Within r²SCAN, Pt$_{3}$Hg (space group Pm-3m) (biaxially strained by -0.8% in the (111) plane) (remark: without LO-TO splitting) is found to have an ω$_{max}$(Γ) of 172 cm⁻¹.
Within r2SCAN+SOC, Al2PSb (space group P-4m2) (+1.2% uniaxial strain along [100]) is found to have a computed band gap of 0.78 eV.
ordered Al$_{0.25}$Ga$_{0.75}$Sb (space group P-43m) (biaxially strained by -2.4% in the (110) plane) was studied in PBE0@PBE, where its computed band gap equals 1.35 eV.
Within PBE, Be$_{5}$ZnO$_{6}$ (space group Cm) (biaxially strained by +2% in the (001) plane) is found to have an a of 15.09 Å, a lattice constant b of 2.836 Å, a c of 4.518 Å, a calculated density of 3.546 g/cm³, an average distance from each atom to its closest neighbor of 1.680 Å and a shortest bond length from Be to its first coordination sphere of 1.598 Å.
Mg$_{3}$ZnGe$_{2}$O$_{8}$ (space group R-3m) was studied in rigid-ion Morse (force field) (remark: without LO-TO splitting), where its ω$_{max}$(Γ) equals 881 cm⁻¹.
GeSiO4 (space group P21) (+1% uniaxial strain along [100]) was studied in PBE, where its maximum distance from O to its first-shell neighbors equals 1.768 Å and its average transverse strain equals -0.056 %.
Within PBE, W2MoO9 (space group P-3m1) (+3% biaxial strain in the (0001) plane) is found to have an atomic volume of 14.4 A^3/atom.
Within SevenNet-l3i5 (machine-learned potential), Cu$_{2}$InGaO$_{4}$ (space group P-3m1) is found to have a shear modulus (VRH average) of 43.37 GPa, a Hill Young's modulus E$_{H}$ of 118.0 GPa, an elastic constant C$_{11}$ of 176.2 GPa, an elastic constant C$_{12}$ of 89.32 GPa, an elastic constant C$_{13}$ of 106.0 GPa and an elastic constant C$_{33}$ of 396.5 GPa.
Within PBE, CdSiO3 (space group C2/m) (-1.5% biaxial strain in the (100) plane) is found to have an atomic volume of 12.5 A^3/atom. In experiments on unstrained CdSiO3 (P21/c), the volume is 12.62 Å³/atom (293 K, diffraction).
Within optB88-vdW, Ga$_{2}$NP (space group P-4m2) ([100] axis strained uniaxially by -1.2%) is found to have a strain energy of 1.353 meV atom⁻¹ and a uniaxial stress (tension positive) of -2.228 GPa.
Ca$_{2}$TiRuO$_{6}$ (space group P4/mmm) was studied in PBE, where its atomic volume equals 11.8 A^3/atom.
CrFeCu$_{4}$Ge$_{2}$ (space group R-3m) was studied in PBEsol, where its DOS within ~0.2 eV of E$_{F}$ equals 0.666 states/eV per atom, its spin polarisation of the electronic states near the Fermi level equals -31.06 % and its largest local magnetic moment (spin contribution) equals 3.266 μ_B.
Within MACE-MPA-0 (machine-learned potential), ScPb$_{2}$NbO$_{6}$ (space group Amm2) (biaxially strained by -2% in the (001) plane) is found to have an atomic volume of 14.2 A^3/atom.
Within PBE, MgHgSe10 (space group C2/m) is found to have a DOS within ~0.4 eV of E$_{F}$ of 0.236 states/eV per atom.
Within rev-vdW-DF2, CdPbO2 (space group P4mm) (at 4.5 GPa) is found to have an a of 4.225 Å, a c of 3.559 Å, a calculated density of 9.192 g/cm³, an average distance from each atom to its closest neighbor of 2.258 Å, a shortest bond length from Cd to its first coordination sphere of 2.210 Å and a maximum distance from Cd to its first-shell neighbors of 2.210 Å.
Within r²SCAN, Zr$_{2}$Al$_{3}$C$_{4}$ (space group P6$_{3}$/mmc) ([0001]–[11-20] shear strain: +3%) is found to have an average distance from each atom to its closest neighbor of 2.099 Å, a shortest bond length from Al to its first coordination sphere of 1.932 Å and a maximum distance from Al to its first-shell neighbors of 2.062 Å.